- CrWMo₂As₄I₄, sheet: revPBE (remark: doubtful: it includes the strain energy of another functional's geometry) ΔEf 0.2 eV/atom
- Mo₃ReS₅TeSe₂ [Pm]: PET-MAD-S 1.6 (machine-learned potential) (remark: doubtful: it includes the strain energy of another functional's geometry) ΔEf -0.7 eV/atom
- rock-salt HfN: PBEsol (remark: doubtful: it includes the strain energy of another functional's geometry) ΔEf -1.9 eV/atom [observed: formation enthalpy -369 kJ/mol, or -1.912 eV/atom (cubic, 298 K)]
- KNaPdH4 [I-4m2]: PBEsol ΔEf -0.3 eV/atom
- ScAlO₃ (scandium aluminum oxide) [R3c]: LDA (remark: doubtful: it includes the strain energy of another functional's geometry) ΔEf -3.7 eV/atom
- LaYB₆C₆ [R3m]: optB88-vdW (remark: doubtful: it includes the strain energy of another functional's geometry) ΔEf -0.1 eV/atom
- Mn-Fe-Co compound MnFeCo [Fmm2]: PBEsol (remark: doubtful) ΔEf 0.1 eV/atom
- ZrPtSi₂ (zirconium platinum silicide) [Pmn2₁]: LDA (remark: doubtful: it includes the strain energy of another functional's geometry) ΔEf -0.8 eV/atom
- BaSrS₃ (barium strontium sulfide) [I4₁md]: PBEsol ΔEf -1.7 eV/atom
- LaZn₃PbSi (lanthanum zinc lead silicide) [P6₃/mmc]: r2SCAN ΔEf 0.0 eV/atom
- Bi₂TeSSe, sheet: PBE ΔEf -0.3 eV/atom
- NbWSi₄ (niobium tungsten silicide) [C2/m]: PET-OMat-S (machine-learned potential) ΔEf -0.4 eV/atom
- In₅AlSb₆ (indium aluminum antimonide) [Cm]: PBE ΔEf -0.1 eV/atom
- vulcanite CuTe [Pmmn]: MACE-MPA-0 (machine-learned potential) (remark: doubtful: it includes the strain energy of another functional's geometry) ΔEf -0.1 eV/atom [observed: formation enthalpy -23.19 kJ/mol (powder, 298 K, high-speed emf)]
- RbTl₃Ga₄Se₄Te₄ [C222]: rSCAN (remark: doubtful: it includes the strain energy of another functional's geometry) ΔEf -0.6 eV/atom
- VSnS2Se2 [C2/m]: MACE-MPA-0 (machine-learned potential) (remark: doubtful: it includes the strain energy of another functional's geometry) ΔEf -0.5 eV/atom
- RuPtO₄ (ruthenium platinum oxide) [Cmmm]: PBE ΔEf -0.8 eV/atom
- Zn₅S₃Se₂ [R3m]: PBE (remark: doubtful: it includes the strain energy of another functional's geometry) ΔEf -0.8 eV/atom
- Nb₆CN₂ [P-31m]: r2SCAN ΔEf -0.9 eV/atom
- Ir-Pt-Ni-Al compound IrPt₂NiAl₄ [Pmm2]: PET-OMat-S (machine-learned potential) ΔEf -0.8 eV/atom
- Sr₃BaHF₇ [Amm2]: PBEsol ΔEf -3.5 eV/atom
- YInGa₄Al₂N₈ [Cm]: r2SCAN (remark: doubtful: it includes the strain energy of another functional's geometry) ΔEf -0.9 eV/atom
- CoPtSi₂ (cobalt platinum silicide) [Pmn2₁]: PBEsol ΔEf -0.7 eV/atom
- Sn₃CSi₁₂ [I-4m2]: PET-OMAD-S (machine-learned potential) ΔEf 0.2 eV/atom